First-principles data

Formula	Symmetry	Case	Theory	Remark	Result	experiment
triclinic C4H6Cl10Ge4	P-1	-	rVV10	-	lowest zone-centre optic mode frequency (negative when imaginary) 37.78 cm^-1	-
4H-tin disulfide	-	-2% strain applied along the [11-20] axis	mTASK	-	calculated electronic band gap 2.35 eV	unstrained SnS2 (4-layer polytype, P63mc): band gap 2.22 eV (optical absorption)
FeCoPI	-	sheet, +1% biaxial strain in its plane	LDA	doubtful	strain energy 1.948 meV/atom; mean in-plane 2D stress (positive = tensile) 1.034 N/m	-
rhombohedral Y3AlO6	R3	-	AM05	-	calculated electronic band gap 4.67 eV	-
trigonal ordered Hf0.75Zr0.25S1.25Se0.75	P3m1	-	PET-OMAD-S+D3(BJ) (machine-learned potential)	without LO-TO splitting	maximum zone-center phonon frequency (no LO-TO splitting) 332 cm^-1	-
X2-Y2SiO5	C2/c	+1.5% biaxial strain in the (010) plane, other dimensions held	r2SCAN	-	avg. NN distance r_NN 1.857 Å; min. Si–1NN distance 1.626 Å; d_max from Si to its first coordination shell 1.651 Å	-
WIr3Ni4	I4/mmm	-	PBEsol	-	electronic density of states near the Fermi level (within about 0.2 eV) 1.009 states/eV per atom	-
tetragonal carbon dioxide (CO2)	P42/mnm	-	MACE-MPA-0+D3(BJ) (machine-learned potential)	doubtful: it relaxed to a cell whose proportions differ from the given one's by over 8%	compression modulus 8 GPa	CO2 (I, Pa-3): bulk modulus 6 GPa (high-pressure phase, zero-pressure value)
beta-silver gallium oxide	-	under biaxial strain of +1% in the (100) plane	r2SCAN	-	onset of the high-absorption region (α ≥ 10/μm) 3.218 eV; spectral reflectance at 589 nm 13.28 %; index of refraction at 589 nm 2.110; optical extinction coefficient at a wavelength of 589 nm 0.247; index of refraction at 193 nm 1.930; optical extinction coefficient at a wavelength of 193 nm 0.719	-
tetragonal Nb5MoSn2	P-4m2	under biaxial strain of -1% in the (001) plane	PET-OMat-S (machine-learned potential)	-	mean atomic volume 18.3 A^3/atom	-
monoclinic NbW2S6	Cm	-	rVV10	-	electronic density of states near the Fermi level (within about 0.2 eV) 0.345 states/eV per atom	-
orthorhombic HfRh5	Cmmm	-	v2-sregTM	-	electronic density of states near the Fermi level (within about 0.2 eV) 1.128 states/eV per atom	-
monoclinic Ni2AgSn6	C2/m	under biaxial strain of +1.5% in the (001) plane	r2SCAN	-	mean atomic volume 21.9 A^3/atom	-
orthorhombic NbPd6Cu	Amm2	-	r2SCAN+SOC	-	electronic density of states near the Fermi level (within about 0.4 eV) 0.691 states/eV per atom	-
Ba4AgAu2Bi	R-3m	-	HSE06	-	mean atomic volume 36.1 A^3/atom	-
cubic iron monoaluminide (FeAl)	Pm-3m	+1% strain applied along the [110] axis	PBEsol	-	calculated density 5.940 g cm⁻³; avg. NN distance r_NN 2.461 Å; min. Al–1NN distance 2.461 Å; d_max from Al to its first coordination shell 2.476 Å; average Poisson strain -0.238 %	unstrained FeAl (Pm-3m): density 5.56 g/cm³
monoclinic Mg3LuAl2N3O3	C2/m	-	r2SCAN	-	calculated density 5.519 g cm⁻³; avg. NN distance r_NN 2.028 Å; length of lattice vector a 9.539 Å; lattice parameter b 4.358 Å; unit-cell parameter c 6.009 Å; interaxial angle β in the conventional cell 109.3 °	-
rhombohedral Mg2ZrPbO6	R3	fixed Mg2ZrSnO6 cell	r2SCAN	-	compression modulus 172 GPa	-
K3Mg2F7	I4/mmm	-	HSE06	-	calculated direct gap E_g,dir 9.250 eV	-
rhombohedral Cu6Ge	R-3m	external pressure of 4 GPa	SevenNet-0 (machine-learned potential)	-	mean atomic volume 12.0 A^3/atom	-
cubic SrCaFeH6	F-43m	-	MACE-MPA-0 (machine-learned potential)	-	lowest zone-centre optic mode frequency (negative when imaginary) 160.4 cm^-1	-
Nb3GaC2	P63/mmc	-	HSE06	-	lowest zone-centre optic mode frequency (negative when imaginary) 64.12 cm^-1	-
MgCd2SSe2	Cm	-	PET-OMat-S+D3(BJ) (machine-learned potential)	without LO-TO splitting	maximum zone-center phonon frequency (no LO-TO splitting) 340 cm^-1	-
Co3Cu5	P4/mmm	-	PBEsol	doubtful	MCA energy (positive for easy-axis anisotropy) 0.093 meV/atom; MAE density (easy axis if positive) 1.355 MJ/m³	-
tetragonal NiMn	P4/mmm	-	WC	-	electronic density of states near the Fermi level (within about 0.4 eV) 1.072 states/eV per atom; largest atomic spin magnetic moment 2.650 Bohr magnetons	-
orthorhombic ordered Ga0.75Al0.25P0.25As0.75	Pmm2	-	PBEsol+D3(BJ)	-	calculated direct gap E_g,dir 1.136 eV	-
monoclinic ordered Pb2SnS1.5Se1.5	Cm	-	PBEsol	-	mean atomic volume 26.4 A^3/atom	-
tetragonal Sr2AgAuBi2	P-4m2	-	PBEsol	-	lowest zone-centre optic mode frequency (negative when imaginary) 47.35 cm^-1	-
SrCu2O3	Cmmm	-	PBEsol	-	calculated electronic band gap 0.00 eV	-
tetragonal MnPdNiGa	I-4m2	under biaxial strain of +1% in the (001) plane	SCAN	-	electronic density of states near the Fermi level (within about 0.2 eV) 0.376 states/eV per atom; mean carrier speed at the Fermi energy 6.295 10⁵ m/s; degree of spin polarisation around E_F 3.19 %; largest atomic spin magnetic moment 3.825 Bohr magnetons	-
hexagonal BaAu3Cu2	P6/mmm	-	TM	-	mean atomic volume 19.3 A^3/atom	-
trigonal silicon carbide (SiC)	P3m1	(11-20) plane strained biaxially by +2%, remaining dimensions unchanged	MEAM (force field)	-	strain energy 13.89 meV/atom; average in-plane stress (tensile positive) 10.34 GPa	-